1. Hf3Nb3C4 (P3m1, No. 156): r²SCAN V/N 14 Å3/atom
2. Zn5MnSe2Te4 (Cm, No. 8): MACE-MPA-0 (machine-learned potential) (remark: without LO-TO splitting) maximum zone-center phonon frequency (no LO-TO splitting) 208 cm-1
3. GeGa2Te4 (R-3m, No. 166), external pressure of 1.5 GPa: LDA V/N 25 Å3/atom
4. ε-manganese metal, external pressure of 6 GPa: WC calculated energy band gap 0.0 eV; vs observed: Mn (phase not stated) at ambient pressure: band gap = 0 eV (a metal, no gap)
5. bromargyrite (silver(I) bromide), P21/m starting geometry: PW91 (remark: doubtful: it includes the strain energy of another functional's geometry) energy difference ΔE vs. the rock salt (B1) structure -0.05 meV/atom
6. CrGa4 (C2/m, No. 12), biaxially strained by -1% in the (001) plane: PBE magnetic moment 0.0 μB per atom
7. cubic perovskite cesium calcium fluoride: PBEsol calculated Eg (direct) 7.113 eV
8. Cr2Nb2C3 (I4/mmm, No. 139): LDA near-Fermi-level density of states (DOS, window half-width ≈ 0.2 eV) 0.906 states/eV per atom, spin polarisation near the Fermi level 9.41 %, max. atomic spin moment ms 0.223 μB
9. TiO2-II (Pbcn): LDA (remark: without LO-TO splitting) maximum zone-center phonon frequency (no LO-TO splitting) 823 cm-1; vs observed: TiO2 (rutile, P42/mnm): highest zone-centre phonon = 826 cm⁻¹ (single crystal, B2g mode)
10. YRuB (P-62m, No. 189): PBEsol ρ_calc 7.662 g/cc, mean nearest-neighbour (NN) spacing 2.497 Å, a-axis lattice constant 6.665 Å, unit-cell edge length c 3.393 Å, average distance from the Y site to its 11 nearest neighbors 2.785 Å
11. titanium orthosilicate (TiSiO4) (F-43m, No. 216): r²SCAN Poisson's ratio (Voigt–Reuss–Hill average) 0.392, isotropic aggregate VP 9.197 km s⁻¹, polycrystalline transverse sound velocity 3.874 km s⁻¹, ΘD (elastic) 476.1 K
12. ZrS2, sheet, +1.5% uniaxial strain along a shortest lattice vector, other dimensions held: PET-OMAD-S+D3(BJ) (machine-learned potential) wavenumber of the lowest-lying optical phonon at the Brillouin zone centre (negative if imaginary) 153.2 cm-1
13. ordered Ba0.5Sr0.5Si2 (I-4m2, No. 119), biaxially strained by -1.5% in the (001) plane: PBEsol near-Fermi-level density of states (DOS, window half-width ≈ 0.2 eV) 0.281 states/eV per atom, strain energy Es 3.838 meV/atom, ⟨σ∥⟩ (tension positive) -1.785 GPa
14. copper(II) oxide (CuO) (P42/mmc, No. 131): PBEsol wavenumber of the lowest-lying optical phonon at the Brillouin zone centre (negative if imaginary) 175.5 cm-1
15. MnFe4 (I4/mmm, No. 139): PBE (remark: doubtful) near-Fermi-level density of states (DOS, window half-width ≈ 0.2 eV) 0.944 states/eV per atom, spin polarisation near the Fermi level 9.62 %, max. atomic spin moment ms 2.346 μB
16. ordered Hg0.5Zn0.5Se (P3m1, No. 156): PBEsol V/N 25 Å3/atom
17. Sc2In3AlN6 (Fmmm, No. 69), Fmmm configuration, 50% heteroatomic pairs: PBE enthalpy of formation -0.6 eV atom⁻¹
18. LaVO2S (P4/mmm, No. 123): PBE (remark: not the ground state) magnetic moment 0.3 μB per atom
19. Co2Cu (I4/mcm, No. 140): MEAM (force field) single-crystal elastic constant C11 143.9 GPa, single-crystal elastic constant C12 197.7 GPa, single-crystal elastic constant C13 125.6 GPa, single-crystal elastic constant C33 267.2 GPa, single-crystal elastic constant C44 38.23 GPa
20. wurtzite cadmium selenide (P63mc, No. 186), wurtzite-type initial configuration: PBEsol calculated Eg (direct) 0.539 eV; vs observed: band gap = 1.7 eV (hexagonal)
21. antifluorite Mg2Sn (Fm-3m): r²SCAN GH 35.33 GPa, Hill-averaged Young's modulus 84.56 GPa, single-crystal elastic constant C11 86.94 GPa, single-crystal elastic constant C12 26.20 GPa, single-crystal elastic constant C44 39.09 GPa, Poisson's ratio (Voigt–Reuss–Hill average) 0.197; vs observed: shear modulus = 34.2 GPa (Voigt average from measured stiffnesses), C11 = 82.4 GPa (sound velocities), C12 = 20.8 GPa (300 K), C44 = 36.6 GPa (sound velocities)
22. ZrNbN2 (P-6m2, No. 187), biaxially strained by -1% in the (0001) plane: PBE near-Fermi-level density of states (DOS, window half-width ≈ 0.2 eV) 0.347 states/eV per atom, average Fermi velocity 4.437 10⁵ m/s
23. TiSiC2 (P3m1), -0.8% uniaxial strain along [11-20]: PBEsol strain energy Es 0.762 meV/atom, applied uniaxial stress (σ > 0 for tension) -2.305 GPa
24. HfSiO4 (P-3m1): PBE ρ_calc 3.294 g/cc, mean nearest-neighbour (NN) spacing 1.750 Å, a-axis lattice constant 5.556 Å, unit-cell edge length c 10.21 Å, average distance from the Hf site to its 4 nearest neighbors 1.919 Å; vs observed: HfSiO4 (hafnon, I41/amd): density = 6.97 g/cm³ (calculated from X-ray cell, synthetic)
25. Sb2SeTe2 (R3m), +1% uniaxial strain along [1-100]: HSE06 calculated energy band gap 0.3 eV; vs observed: unstrained Sb2SeTe2 (R-3m): band gap = 0.34 eV (296 K, optical transmission)
26. NiPd (P-3m1, No. 164): PBE V/N 13 Å3/atom
27. Li3Au (Fm-3m): PBEsol single-crystal elastic constant C44 28.26 GPa, Poisson's ratio (Voigt–Reuss–Hill average) 0.369
28. Ba2Zr2Pd3O8 (I4/mmm, No. 139): PBEsol ρ_calc 6.710 g/cc, mean nearest-neighbour (NN) spacing 2.176 Å, a-axis lattice constant 4.032 Å, unit-cell edge length c 27.53 Å, average distance from the Pd site to its 4 nearest neighbors 2.034 Å
29. CuSnO2 (P4/nmm): r2SCAN+D3(BJ) enthalpy of formation -1.0 eV atom⁻¹
30. ordered Sn0.25Ge0.75Se (Pm, No. 6): PBE calculated energy band gap 0.6 eV
31. Tl2ClI (Amm2): MACE-MPA-0 (machine-learned potential) enthalpy of formation -0.9 eV atom⁻¹
32. HfMoN2 (P-6m2): r²SCAN enthalpy of formation -1.0 eV atom⁻¹